Computed values

GGA-PBE gives TiRuSi [Pnma] a volume of 15 Å³ per atom. When TiRuSi (Ima2) is measured, the volume is 14.16 Å³/atom (diffraction).
GGA-PBE gives the (10-10) surface of TiSiC2 [P63mc] (5.6 Å film) an electron affinity of 4.3 eV.
GGA-PBE predicts that RuRh₅ [#12] (remark: doubtful: it includes the strain energy of another functional's geometry) has a formation energy of 0.0 eV per atom.
GGA-PBEsol gives Ga substituting for Cd in Li2AuCd [Fm-3m] (1 in 8) a substitution energy of 0.0 eV.
RPBE+D3 predicts that the (112̄0) wurtzite gallium phosphide surface (15.3 Å thick) has an electron affinity of 3.7 eV. In experiments on GaP (cubic, F-43m), the electron affinity is 3.8 eV.
GGA-PBEsol gives C (carbon) [#227] a shear modulus (Hill average) of 529.6 GPa, a Young's modulus (Hill average) of 1143 GPa, an elastic constant C11 of 1074 GPa, an elastic constant C12 of 141.3 GPa, an elastic constant C44 of 576.5 GPa and a Poisson's ratio (Hill average) of 0.079. As measured, it has a shear modulus of 534.3 GPa (diamond, Brillouin scattering), a Young's modulus of 1140 GPa (diamond), a C11 of 1076 GPa (diamond, 300 K), a C12 of 124 GPa (diamond, single crystal, 298 K, adiabatic), a C44 of 576 GPa (diamond, single crystal, 298 K, adiabatic) and a Poisson's ratio of 0.07 (diamond, 298 K).
r2SCAN meta-GGA predicts that a phosphorus-on-sulfur substitution in zirconium carbosulfide MAX phase (site fraction 1/8) has a lattice constant a of 3.432 Å, a lattice constant c of 12.20 Å, a mean distance from the doped site to its 6 nearest neighbours of 2.672 Å and a change in volume per atom of 0.197 %.
revPBE predicts that IrMoO₅ [#6] has a calculated band gap of 0.0 eV.
GGA-PBEsol predicts that the (010) NbWSi₄ surface [#11] (4.6 Å thick) has a density of states within about 0.2 eV of the Fermi level of 0.789 states/eV per atom.
GGA-PBE gives the (112̄0) SnGeSi₄ surface [#156] (4.0 Å film with H-terminated surfaces) a surface energy relative to the bulk and H2 molecules of 0.139 J/m².
GGA-PBEsol gives the (112̄0) PdAuCuSn₂ surface [#156] (4.4 Å thick) (remark: doubtful) a density of states within about 0.2 eV of the Fermi level of 0.382 states/eV per atom.
GGA-PBEsol gives the (101̄0) MgNi₂O₃ surface [#164] (5.1 Å thick) a mean distance to the nearest neighbour of 1.870 Å, a distance between the film's outermost nuclei of 3.754 Å and a shortest distance between two atoms of 1.804 Å.
GGA-PBEsol predicts that a neutral zinc vacancy in ordered ZnTe₀.₇₅S₀.₂₅ [#215] (32 atoms per supercell) has a mean outward shift of the defect site's first shell of neighbours of -0.149 Å and a largest shift of a host atom of 0.225 Å.
PET-MAD-S 1.6+D3(BJ) (machine-learned potential) predicts that CuAu-ordered In₀.₅Ga₀.₅Sb has a volume of 31 Å³ per atom.
LAK predicts that a neutral S interstitial in CoSbS [P213] (24-atom cell, from the pure elements) (remark: doubtful: it includes the strain energy of another functional's geometry) has a formation energy of 4.6 eV.
SevenNet-0 (machine-learned potential) predicts that a neutral tin vacancy (site 3 of 3) in ordered Sn₀.₆Si₀.₄ [#166] (supercell of 30 atoms, under tin-rich conditions) has a formation energy of 0.7 eV.
GGA-PBE predicts that the (110) γ-titanium aluminide surface [#123] (8.0 Å thick) has a mean distance to the nearest neighbour of 2.781 Å, a distance between the film's outermost nuclei of 5.943 Å and a shortest distance between two atoms of 2.779 Å.
rVV10 predicts that an atomically thin sheet of TiS₃ (titanium trisulfide) [#11] (number of layers: 1) has a cleavage energy of 0.4 J/m².
GGA-PBEsol predicts that a tin-on-indium substitution (site 2 of 2) in ordered In₀.₄Ga₀.₂Al₀.₄As [#8] (site fraction 1/6) has a lattice constant a of 7.174 Å, a lattice constant b of 4.136 Å, a lattice constant c of 17.07 Å, a mean distance from the doped site to its 4 nearest neighbours of 2.632 Å and a change in volume per atom of 0.965 %.
GGA-PBEsol predicts that the (11-20) surface of delafossite PdCoO2 [R-3m] (5.6 Å film) has a mean distance to the nearest neighbour of 1.869 Å, a distance between the film's outermost nuclei of 4.184 Å and a shortest distance between two atoms of 1.822 Å.
PBE0@PBE predicts that a sheet of In2AlGaSe2Te2 (remark: doubtful) has an electron affinity of 4.0 eV.
GGA-PBE gives the (010) surface of SrGa2Al2 [C2/m] (6.6 Å film) a work function of 4.0 eV.
GGA-PBE gives orthorhombic NiGe [Pnma] a volume of 14 Å³ per atom. Experiment gives NiGe (Pnma) a volume of 13.40 Å³/atom (diffraction).
GGA-PBEsol gives the (010) ordered Sn₀.₅Ge₀.₅Te surface [#8] (6.4 Å thick) a surface energy of 0.4 J/m².
GGA-PBE gives a neutral aluminum vacancy (site 2 of 4) in GaAl₂N₃ [#156] (48 atoms per supercell) a net spin moment of the cell of 2.999 μB and a largest spin moment on one atom of 0.452 μB.
GGA-PBE gives PdAu₂AgCu₂Sn₂ [#6] a volume of 18 Å³ per atom.
r2SCAN0+D4 predicts that the (112̄0) Li₂FCl surface [#156] (7.1 Å thick) has a calculated band gap of 8.1 eV.
PBE+D3 predicts that the (112̄0) CdZnNCl surface [#160] (3.5 Å thick) (remark: doubtful: it includes the strain energy of another functional's geometry) has a surface energy of 0.6 J/m².
rev-vdW-DF2 predicts that neutral antisite molybdenum on the tellurium sublattice in MoSTe [#164] (+3% biaxial strain in the (0001) plane of the ordered structure, 24-atom supercell) (remark: doubtful) has a net spin moment of the cell of 2.001 μB.
rev-vdW-DF2 predicts that an atomically thin sheet of BiBr₃ (bismuth bromide) [#12] (number of layers: 1) has a formation energy of -0.9 eV per atom.
DFT-LDA predicts that the (110) surface of rutile SnO2 [P42/mnm] (10.1 Å film) has a surface energy of 1.4 J/m².
GGA-PBEsol predicts that the (11-20) surface of In2PSb [P3m1] (8.7 Å film) has a mean distance to the nearest neighbour of 2.594 Å, a distance between the film's outermost nuclei of 7.647 Å and a shortest distance between two atoms of 2.502 Å.